tetragonal RbHgF in P4/nmm by r2SCAN => volume 27 Å³/atom
tetragonal SnSi7 in I-42m by vdW-DF3-opt1 => volume 22 Å³/atom
rhombohedral GaAl6P4As3 in R3m by GFN1-xTB (tight binding) => volume 22 Å³/atom
CuAlCOCl4 in P-1 by LDA => volume 21 Å³/atom [measured: volume 24.41 Å³/atom (298 K, diffraction)]
trigonal Hg4STe3 in P3m1 by MS1 => volume 33 Å³/atom
Sn2GeSi in C2/m by MACE-MPA-0 (machine-learned potential) => volume 28 Å³/atom
Sn2SiGe2 in R3m, at 8 GPa by r2SCAN => volume 24 Å³/atom
Heusler MnCo2Sb in Fm-3m by PBEsol => volume 13 Å³/atom
orthorhombic H2HgNCl in Pmma, ε_[010] = -1%, uniaxial by LDA => volume 14 Å³/atom
orthorhombic Co3Al2Ge2 in Immm, (100) biaxial strain, ε = -0.5% by HSE06 => volume 12 Å³/atom
monoclinic Rh2Co3Ni in C2/m, ε_[001] = -1%, uniaxial by PBEsol => volume 12 Å³/atom
Zn4Hg2Se4TeS in Cm by optB88-vdW => volume 26 Å³/atom
orthorhombic BeHgZnTe3 in Imm2 by PBEsol => volume 28 Å³/atom
hcp elemental lead, initial structure: hcp by PET-OMAD-S (machine-learned potential) => volume 30 Å³/atom [measured: volume 29.31 Å³/atom (diffraction)]
HgCd3Se2Te2 in Cmm2 by PBEsol => volume 31 Å³/atom
tetragonal diplatinum silicide by PET-OMAD-S (machine-learned potential) => volume 14 Å³/atom [measured: volume 15.49 Å³/atom (diffraction)]
tetragonal Ge4SSe2Te in P4mm by PET-MAD-S 1.6 (machine-learned potential) => volume 24 Å³/atom
Ag2Rh3Zn in P4/mmm by r2SCAN => volume 15 Å³/atom
ScSb3Se4S2 in Pm by HSE06+D3(BJ) => volume 24 Å³/atom
monoclinic RbKPdBrCl3 in Pm by PET-MAD-S 1.6 (machine-learned potential) => volume 32 Å³/atom
hexagonal TiPtCu in P-6m2 by BLYP => volume 15 Å³/atom
vanadium aluminium carbide MAX phase, (11-20) biaxial strain, ε = -0.5% by r2SCAN => volume 12 Å³/atom
orthorhombic PtAu in Pmmn by EAM (force field) => volume 17 Å³/atom
tetragonal Ag5Cu3 in P4/mmm, ε_[110] = -0.75%, uniaxial by HSE06 => volume 16 Å³/atom